Within rigid-ion Morse (force field), Mg₂TiGeO₆ [R3] (-0.8% (101̄0) biaxial strain) is found to have an energy relative to the unstrained cell of 1.369 meV/atom and a mean in-plane stress, positive in tension of -2.695 GPa.

Within DFT-PBE, a 2D sheet of Sn₂PtS₄Se₂ (strained +1.6% along both in-plane axes) is found to have an electron affinity of 4.84 eV.

the Mn-Fe-Ni compound MnFe₂Ni [P4mm] was studied in DFT (LDA) (remark: doubtful: it includes the strain energy of another functional's geometry), where its energy of formation equals 0.03 eV/atom.

the titanium molybdenum nitride TiMoN₂ [P3m1] was studied in PW91 (remark: doubtful: it includes the strain energy of another functional's geometry), where its energy of formation equals -1.20 eV/atom.

Within DFT (LDA), the gallium aluminum phosphide Ga₅AlP₆ [P3m1] is found to have a computed band gap of 1.18 eV.

the tin oxide SnO₂ [P4₂/nmc] was studied in MACE-MPA-0+D3(BJ) (machine-learned potential), where its volume equals 11.5 Å³/atom. In experiments on SnO2 (P42/mnm), the volume is 11.92 Å³/atom (diffraction).

Within GFN1-xTB (tight binding), ordered Ga₀.₅Al₀.₅As [P3m1] is found to have a volume of 22.8 Å³/atom.

the Pd-Ni compound PdNi [R3̄m] (+1% (0001) biaxial strain) was studied in MEAM (force field), where its volume equals 13.3 Å³/atom.

AsTe [Fm3̄m] (+0.5% (001) biaxial strain) was studied in rev-vdW-DF2, where its lowest optical phonon at the zone centre (negative if imaginary) equals 129.4 cm⁻¹.

Within DFT-PBE, MgCo6Ge3Si3 [P-6m2] (at 3 GPa) is found to have a lattice constant a of 4.970 Å, a lattice constant c of 7.518 Å, a density of 7.023 g/cm³ and a mean distance to the nearest neighbour of 2.373 Å.

Within DFT-PBE, stannite-type Cu₂CdSnSe₄ (+1% (001) biaxial strain) is found to have an energy relative to the unstrained cell of 0.544 meV/atom.

AlB2N3 [Cmc21] (at 12 GPa) was studied in GLLB-SC, where its hole mass (harmonic mean over directions) equals 0.810 m_e.

Within PW91, the hafnium oxide HfO₂ [Pbcn] (at p = 6 GPa) is found to have a hole mass (harmonic mean over directions) of 2.507 m_e.

YLuAl2O6 [P21/c] was studied in SevenNet-l3i5 (machine-learned potential), where its volume equals 12.2 Å³/atom.

Within PBE+U, Ca₈MnGe₂O₁₄ [Imm2] is found to have a largest spin moment on one atom of 2.980 μB.

the vanadium platinum selenide VPtSe₄ [P2/m] was studied in LAK (remark: doubtful: it includes the strain energy of another functional's geometry), where its energy of formation equals -0.48 eV/atom.

Within DFT-PBEsol, Pb₂Zn₂S₃Se [P3m1] (remark: doubtful) is found to have a mean electronic relative permittivity of 8.389 and a long-wavelength refractive index (mean over directions) of 2.896.

Within DFT-PBE, corundum-type V2O3 [R-3c] is found to have a volume of 9.8 Å³/atom. When it is measured, the volume is 9.86 Å³/atom (diffraction).

ordered Ga₁.₅Al₀.₅O₃ [R3] (uniaxial strain ε = +1.5% along [0001]) was studied in PET-OMat-S (machine-learned potential), where its energy relative to the unstrained cell equals 2.051 meV/atom and its uniaxial stress, positive in tension equals 4.343 GPa.

Ga₂AlAs₂Sb [P3m1] was studied in PET-OMat-S (machine-learned potential), where its energy of formation equals -0.28 eV/atom.

Within DFT-PBE, ordered Mg₀.₅Zn₀.₅O [P4/mmm] (uniaxial strain ε = -3% along [100]) is found to have a computed smallest direct gap of 2.604 eV. Measurements on Mg0.5Zn0.5O (alloy, P63mc) find a band gap of 4.5 eV (film).

Within DFT-PBEsol, the iron nickel selenide Fe₃Ni₃Se₄ [Cm] is found to have a mean distance from the Ni site to its first shell of neighbours of 2.454 Å.

CsAu₃SbCl [P3m1] was studied in DFT-PBE, where its hole mass (harmonic mean over directions) equals 0.322 m_e.

Within PBE+D3(BJ), ReSSe [P6̄m2] is found to have a lattice constant a of 3.157 Å, a lattice constant c of 12.38 Å, a density of 9.239 g/cm³ and a mean distance to the nearest neighbour of 2.466 Å.